La3Sc in Imm2, Hf substituting for Sc, 20% Hf; vdW-DF-cx; average DOS within approximately ±0.4 eV of the Fermi level: 1.650 states/eV per atom
Y2Sc3N5 in C2/m; PET-MAD-S 1.6 (machine-learned potential); atomic volume: 12.7 A^3/atom
(100) RuB₂ surface in Pmmn, #59, 4.3 Å slab; DFT (r2SCAN); average nearest-neighbor distance: 1.864 Å; film thickness measured between the outermost atomic centers: 2.690 Å; shortest nearest-neighbor distance: 1.711 Å
PdGe, (001) film, about 10 Å thick; DFT (PBE); work function Φ: 4.52 eV
FeCo2, (0001) film, about 12 Å thick ({111} on the underlying cubic axes), with Pd for the outermost Co; DFT (PBE); net magnetization: 1.51 μB/atom
(100) CdZn₂S₃ surface in I-4m2, #119, 5.9 Å slab; DFT (PBE); CBM depth below vacuum: 3.91 eV
Ba₃Sr₃GaBiO₂ in P-4m2, #115; PBE+D3(BJ) (remark: doubtful: it includes the strain energy of another functional's geometry); ΔHf: -1.44 eV per atom
(010) HfTiMo₂C₄ surface in C2/m, #12, 6.2 Å slab; DFT (r2SCAN); work function Φ: 3.88 eV
(010) Ga₂AlAsSb₂ surface in Imm2, #44, 8.5 Å slab; DFT (PBE); CBM depth below vacuum: 3.99 eV
(11-20) CuPt-ordered GaAlAs₂ surface, 8.1 Å slab; PBE+D3(BJ); ionisation energy: 5.17 eV
BiSbSTe₂ in R3m, #160, sheet, 1-layer; DFT-LDA; energy of cleavage: 0.39 J/m2
(001) MoPt2-type VNi₂ surface, 11.3 Å slab; DFT (PBEsol); work function Φ: 5.01 eV
WMoS₄ in Pmmn, #59, sheet, 3-layer-thick film; DFT-LDA; ionisation energy: 5.26 eV
Ga₂SeS, sheet; WC; CBM depth below vacuum: 3.63 eV
Sr₄PdPb in Pmn2₁, #31; DFT (r2SCAN); average DOS within approximately ±0.4 eV of the Fermi level: 0.522 states/eV per atom
Pb₂SSe in P4/mmm, #123; PET-OMat-S (machine-learned potential); ΔHf: -0.55 eV per atom
SnSi₇ in P-43m, #215, Ga_Si (next to 4 Si), sublattice concentration 1/28; revTPSS; theoretical HOMO-LUMO energy gap ΔEHL: 0.000 eV
SrPbTi₂O₆ in Fm-3m, #225; RPBE (remark: doubtful: it includes the strain energy of another functional's geometry); ΔHf: -2.53 eV per atom
KLi3PbO4 in P-1; MACE-MPA-0 (machine-learned potential); atomic volume: 12.9 A^3/atom [experimental value: volume = 12.34 Å³/atom (diffraction)]
ZnF₂ in Fm-3m, #225; SevenNet-0 (machine-learned potential); atomic volume: 10.8 A^3/atom [experimental value: ZnF2 (P42/mnm): volume = 11.56 Å³/atom (diffraction)]
In₃GaTe₄ in Pm, #6; PBE+D3(BJ) (remark: doubtful: the gap is so narrow that the bands may be crossed or inverted); theoretical smallest valence-to-conduction band gap at the same k-point: 0.130 eV
Ge2BiSbTe5 in Cm; DFT (PBEsol) (remark: doubtful: the cell and its end members may not have kept one structure); mixing energy relative to Ge₂Sb₂Te₅ and Ge₂Bi₂Te₅ in the Cm structure: 0.789 meV atom⁻¹
TiMoS₄ in P-1, #2; vdW-DF; atomic volume: 20.4 A^3/atom
(110) HfZrO₄ surface in I4₁/a, #88, 3.6 Å slab; DFT (PBEsol); ionisation energy: 6.14 eV